Relaxed structures from a DFT study of interstitial Co in ZrO2 (P42/nmc)

They can include metastable forms and reference structures, such as a clean host or a free molecule. Learned potentials proposed many of the starting structures, and made any amorphous part.

A periodic cell (CoO40Zr20, charge +3, net moment 4 μB), relaxed in HSE06 with forces of up to 0.17 eV/Å left:
61
Lattice="3.6008 7.2017 -5.2272 3.6008 7.2017 5.2272 7.2017 -3.6008 -5.2272" pbc="T T T"
O 9.909 2.741 -8.131
O 8.104 4.489 -7.669
Zr 6.301 4.476 -6.578
Zr 9.951 4.485 -6.596
O 6.315 6.211 -5.575
O 6.247 2.686 -5.509
O 9.961 2.715 -5.509
O 9.851 6.328 -5.507
O 13.641 9.932 -5.521
O 8.06 0.978 -5.116
O 4.48 4.424 -5.076
O 8.147 4.422 -5.115
O 11.699 8.18 -5.077
O 4.82 8.102 -4.703
O 7.787 8.101 -4.703
Zr 7.991 -0.719 -4.05
Zr 8.105 2.699 -4
Zr 4.411 6.115 -4.022
Zr 8.217 6.119 -4.05
Zr 8.198 10.087 -4.021
Zr 4.547 2.693 -3.873
Zr 11.732 6.425 -3.896
Zr 11.706 9.902 -3.915
Co 6.303 8.101 -3.417
O 6.316 6.283 -3.026
O 6.292 9.919 -3.028
O 6.325 -0.954 -2.89
O 2.711 2.669 -2.898
O 6.356 2.695 -2.875
O 9.852 2.705 -2.875
O 9.882 6.356 -2.89
O 9.901 9.859 -2.904
O 8.133 0.853 -2.491
O 4.517 4.51 -2.462
O 8.077 4.547 -2.49
O 8.091 11.692 -2.461
O 11.707 8.113 -2.443
O 4.548 0.916 -2.203
O 4.674 8.061 -2.141
O 7.934 8.142 -2.14
Zr 6.396 0.883 -1.395
Zr 2.706 4.525 -1.351
Zr 9.812 4.516 -1.394
Zr 9.859 8.117 -1.369
Zr 2.703 0.9 -1.309
Zr 6.285 4.465 -1.342
Zr 6.324 11.738 -1.343
Zr 6.303 8.101 -0.821
O 6.168 2.67 -0.295
O 2.69 2.789 -0.348
O 9.96 6.272 -0.28
O 6.361 6.204 -0.207
O 6.245 9.998 -0.208
O 8.109 4.422 0.151
O 4.524 4.577 0.151
O 4.525 8.138 0.437
O 8.081 8.064 0.437
Zr 8.077 6.176 1.332
Zr 4.46 6.306 1.354
O 6.295 6.331 2.331
O 4.459 8.086 3.026

A periodic cell (CoO40Zr20, charge +3), relaxed in HSE06 with forces of up to 0.18 eV/Å left:
61
Lattice="3.6008 7.2017 -5.2272 3.6008 7.2017 5.2272 7.2017 -3.6008 -5.2272" pbc="T T T"
O 9.929 2.762 -8.134
O 8.113 4.482 -7.67
Zr 6.299 4.467 -6.591
Zr 9.957 4.494 -6.591
O 6.316 6.201 -5.598
O 6.241 2.679 -5.524
O 9.967 2.721 -5.524
O 9.832 6.345 -5.515
O 13.667 9.951 -5.527
O 8.056 0.98 -5.13
O 4.491 4.421 -5.076
O 8.151 4.419 -5.129
O 11.7 8.187 -5.074
O 4.924 8.102 -4.632
O 7.683 8.101 -4.632
Zr 8.049 -0.72 -4.046
Zr 8.104 2.699 -4.007
Zr 4.459 6.121 -4.019
Zr 8.159 6.12 -4.047
Zr 8.15 10.081 -4.019
Zr 4.539 2.698 -3.872
Zr 11.717 6.434 -3.894
Zr 11.705 9.902 -3.91
Co 6.304 8.102 -3.32
O 6.312 6.24 -3.071
O 6.296 9.963 -3.073
O 6.356 -0.975 -2.895
O 2.7 2.665 -2.909
O 6.352 2.686 -2.888
O 9.856 2.714 -2.888
O 9.851 6.378 -2.895
O 9.88 9.839 -2.907
O 8.147 0.871 -2.494
O 4.518 4.492 -2.46
O 8.062 4.528 -2.494
O 8.09 11.709 -2.46
O 11.698 8.119 -2.443
O 4.553 0.909 -2.181
O 4.768 8.071 -2.16
O 7.839 8.134 -2.16
Zr 6.417 0.886 -1.413
Zr 2.709 4.533 -1.364
Zr 9.791 4.513 -1.412
Zr 9.853 8.107 -1.363
Zr 2.703 0.9 -1.299
Zr 6.276 4.45 -1.33
Zr 6.332 11.752 -1.33
Zr 6.303 8.101 -0.779
O 2.691 2.798 -0.372
O 6.142 2.651 -0.3
O 9.978 6.256 -0.287
O 6.361 6.192 -0.198
O 6.245 10.01 -0.199
O 8.108 4.415 0.154
O 4.514 4.58 0.151
O 4.497 8.145 0.429
O 8.109 8.056 0.428
Zr 8.091 6.168 1.335
Zr 4.468 6.302 1.356
O 6.306 6.336 2.32
O 4.454 8.093 3.047

A periodic cell (CoO40Zr20, charge -1, net moment 2 μB), relaxed in HSE06 with forces of up to 0.16 eV/Å left:
61
Lattice="3.6008 7.2017 -5.2272 3.6008 7.2017 5.2272 7.2017 -3.6008 -5.2272" pbc="T T T"
O 9.757 2.718 -8.032
O 8.082 4.603 -7.556
Zr 6.322 4.431 -6.518
Zr 9.865 4.427 -6.49
O 6.436 6.319 -5.719
O 9.909 2.63 -5.451
O 6.269 2.653 -5.493
O 9.911 6.194 -5.416
O 13.392 9.866 -5.427
O 4.471 4.491 -4.972
O 8.111 0.856 -4.904
O 8.109 4.405 -4.949
O 8.299 8.013 -4.895
O 11.637 8.035 -4.885
Co 6.294 7.884 -4.393
Zr 4.528 2.637 -3.993
Zr 11.595 9.884 -3.955
Zr 8.18 -1.036 -3.882
Zr 8.19 6.146 -3.897
Zr 11.684 6.215 -3.916
Zr 8.005 9.797 -3.861
Zr 8.106 2.61 -3.839
Zr 4.286 6.188 -3.839
O 6.258 6.23 -3.08
O 2.719 2.643 -2.976
O 6.263 2.937 -2.967
O 9.914 2.771 -2.856
O 6.28 10.461 -2.925
O 6.359 -0.881 -2.778
O 9.908 6.302 -2.817
O 9.896 9.944 -2.847
O 4.637 0.988 -2.391
O 4.386 4.555 -2.321
O 8.106 4.56 -2.299
O 11.697 8.032 -2.288
O 4.418 8.08 -2.304
O 8.142 8.172 -2.27
O 8.2 11.938 -2.295
O 8.026 1.165 -2.214
Zr 2.753 0.849 -1.646
Zr 6.275 8.057 -1.41
Zr 6.241 4.435 -1.343
Zr 9.902 4.442 -1.271
Zr 9.912 8.032 -1.261
Zr 6.332 11.712 -1.307
Zr 6.326 0.798 -1.193
Zr 2.647 4.432 -1.228
O 6.174 6.267 -0.467
O 2.676 2.553 -0.335
O 6.341 2.678 -0.284
O 6.292 9.863 -0.35
O 9.913 6.253 -0.209
O 0.716 0.761 0.308
O 4.469 4.418 0.269
O 8.065 4.505 0.294
O 8.126 8.04 0.266
O 4.461 8.058 0.279
Zr 4.497 6.215 1.245
Zr 8.25 6.268 1.318
O 6.363 6.499 2.094
O 4.467 8.142 2.876

A periodic cell (CoO40Zr20, charge +7, net moment 2 μB), relaxed in DD-RSH-CAM with forces of up to 0.14 eV/Å left:
61
Lattice="3.6008 7.2017 -5.2272 3.6008 7.2017 5.2272 7.2017 -3.6008 -5.2272" pbc="T T T"
O 9.911 2.8 -7.994
Zr 10.203 4.374 -6.516
Zr 6.006 4.589 -6.509
O 8.109 4.521 -6.422
O 6.224 2.721 -5.673
O 6.178 6.43 -5.618
O 9.987 2.587 -5.359
O 9.951 6.166 -5.358
O 13.416 9.976 -5.439
O 8.012 0.852 -5.051
O 4.432 4.593 -5.104
O 11.673 7.983 -5.081
O 8.296 8.194 -5.067
O 8.014 4.519 -5.001
Zr 4.502 6.456 -4.062
Zr 8.048 2.59 -3.96
Zr 4.411 2.818 -4.033
Zr 11.767 6.178 -4.011
Zr 8.031 -0.9 -3.905
Zr 8.308 6.402 -3.877
Zr 11.9 9.644 -3.933
Zr 7.885 9.858 -3.862
O 9.938 10.275 -3.274
O 6.244 2.862 -3.06
O 6.354 6.359 -3.033
O 2.651 2.72 -2.821
O 9.799 2.733 -2.785
O 10.039 6.321 -2.767
O 6.198 9.851 -2.775
O 6.313 -0.945 -2.707
O 4.371 4.582 -2.557
O 8.011 0.957 -2.454
O 8.197 4.606 -2.532
O 4.589 8.055 -2.508
O 8.189 8.194 -2.484
O 7.908 11.689 -2.488
O 4.494 0.881 -2.429
O 11.665 8.244 -2.419
Zr 6.261 4.631 -1.905
Zr 2.623 4.532 -1.419
Zr 9.995 4.536 -1.422
Zr 6.387 8.167 -1.357
Zr 6.295 0.675 -1.291
Zr 2.737 1.05 -1.281
Zr 6.173 11.747 -1.329
Zr 9.907 8.034 -1.226
O 6.854 2.947 -0.513
O 6.785 6.005 -0.392
O 2.815 2.806 -0.173
O 9.763 6.279 -0.158
O 6.282 9.918 -0.244
O 0.881 1.043 0.097
O 4.659 7.959 0.107
O 8.055 8.208 0.131
O 4.867 4.44 0.196
Co 6.514 4.558 0.829
O 8.222 4.514 1.137
Zr 8.225 6.607 1.321
Zr 4.3 6.311 1.41
O 6.32 5.963 2.146
O 4.559 7.976 2.728

A periodic cell (CoO40Zr20, charge +3), relaxed in DD-RSH-CAM with forces of up to 0.13 eV/Å left:
61
Lattice="3.6008 7.2017 -5.2272 3.6008 7.2017 5.2272 7.2017 -3.6008 -5.2272" pbc="T T T"
O 9.931 2.765 -8.144
O 8.111 4.486 -7.656
Zr 6.299 4.467 -6.595
Zr 9.965 4.496 -6.58
O 6.329 6.196 -5.621
O 6.239 2.69 -5.538
O 9.966 2.711 -5.537
O 9.838 6.347 -5.522
O 13.668 9.948 -5.54
O 8.026 0.984 -5.115
O 4.481 4.427 -5.066
O 8.178 4.418 -5.114
O 11.705 8.193 -5.06
O 4.935 8.098 -4.622
O 7.671 8.104 -4.623
Zr 8.047 -0.719 -4.054
Zr 8.164 6.121 -4.053
Zr 8.106 2.7 -4.002
Zr 4.454 6.126 -4.022
Zr 8.156 10.076 -4.021
Zr 4.544 2.71 -3.874
Zr 11.712 6.438 -3.885
Zr 11.706 9.902 -3.902
Co 6.303 8.101 -3.329
O 6.313 6.247 -3.108
O 6.295 9.953 -3.108
O 6.364 -0.99 -2.901
O 2.706 2.654 -2.924
O 6.352 2.685 -2.898
O 9.858 2.715 -2.897
O 9.846 6.391 -2.9
O 9.879 9.835 -2.918
O 8.146 0.868 -2.485
O 4.515 4.497 -2.454
O 8.064 4.532 -2.484
O 8.094 11.703 -2.454
O 11.701 8.116 -2.431
O 4.554 0.895 -2.179
O 4.802 8.062 -2.14
O 7.806 8.136 -2.141
Zr 6.413 0.887 -1.411
Zr 2.71 4.535 -1.367
Zr 9.797 4.512 -1.41
Zr 9.846 8.107 -1.353
Zr 2.704 0.9 -1.292
Zr 6.277 4.455 -1.334
Zr 6.332 11.748 -1.334
Zr 6.303 8.102 -0.741
O 2.671 2.805 -0.394
O 6.139 2.654 -0.315
O 9.972 6.254 -0.294
O 6.361 6.189 -0.201
O 6.242 10.014 -0.202
O 8.102 4.411 0.168
O 4.521 4.573 0.161
O 4.487 8.143 0.439
O 8.119 8.058 0.438
Zr 8.098 6.164 1.345
Zr 4.465 6.289 1.353
O 6.3 6.346 2.304
O 4.454 8.106 3.05

A periodic cell (CoO40Zr20, charge +3, net moment 4 μB), relaxed in DD-RSH-CAM with forces of up to 0.16 eV/Å left:
61
Lattice="3.6008 7.2017 -5.2272 3.6008 7.2017 5.2272 7.2017 -3.6008 -5.2272" pbc="T T T"
O 9.915 2.749 -8.144
O 8.105 4.487 -7.661
Zr 6.3 4.471 -6.59
Zr 9.962 4.485 -6.591
O 6.324 6.205 -5.602
O 6.239 2.689 -5.525
O 9.968 2.712 -5.525
O 9.85 6.327 -5.518
O 13.648 9.931 -5.539
O 8.047 0.985 -5.109
O 4.482 4.422 -5.074
O 8.159 4.415 -5.108
O 11.69 8.187 -5.065
O 4.841 8.1 -4.674
O 7.766 8.103 -4.675
Zr 7.997 -0.711 -4.058
Zr 8.212 6.112 -4.057
Zr 8.105 2.699 -4
Zr 4.412 6.112 -4.032
Zr 8.197 10.091 -4.032
Zr 4.547 2.705 -3.872
Zr 11.726 6.438 -3.889
Zr 11.706 9.902 -3.912
Co 6.304 8.101 -3.372
O 6.315 6.262 -3.072
O 6.293 9.94 -3.073
O 6.336 -0.972 -2.899
O 2.71 2.666 -2.913
O 6.355 2.698 -2.89
O 9.854 2.701 -2.889
O 9.872 6.374 -2.899
O 9.895 9.851 -2.918
O 8.13 0.858 -2.484
O 4.517 4.505 -2.461
O 8.079 4.541 -2.484
O 8.091 11.696 -2.461
O 11.706 8.114 -2.435
O 4.553 0.908 -2.186
O 4.711 8.058 -2.109
O 7.897 8.144 -2.109
Zr 6.396 0.885 -1.394
Zr 2.708 4.53 -1.362
Zr 9.813 4.514 -1.393
Zr 9.848 8.118 -1.364
Zr 2.703 0.9 -1.304
Zr 6.287 4.466 -1.347
Zr 6.321 11.737 -1.348
Zr 6.303 8.101 -0.762
O 2.68 2.796 -0.376
O 6.161 2.67 -0.313
O 9.96 6.273 -0.29
O 6.37 6.188 -0.208
O 6.235 10.014 -0.21
O 8.118 4.416 0.162
O 4.521 4.578 0.153
O 4.525 8.138 0.46
O 8.081 8.064 0.459
Zr 8.084 6.163 1.341
Zr 4.461 6.295 1.355
O 6.296 6.335 2.316
O 4.455 8.093 3.043
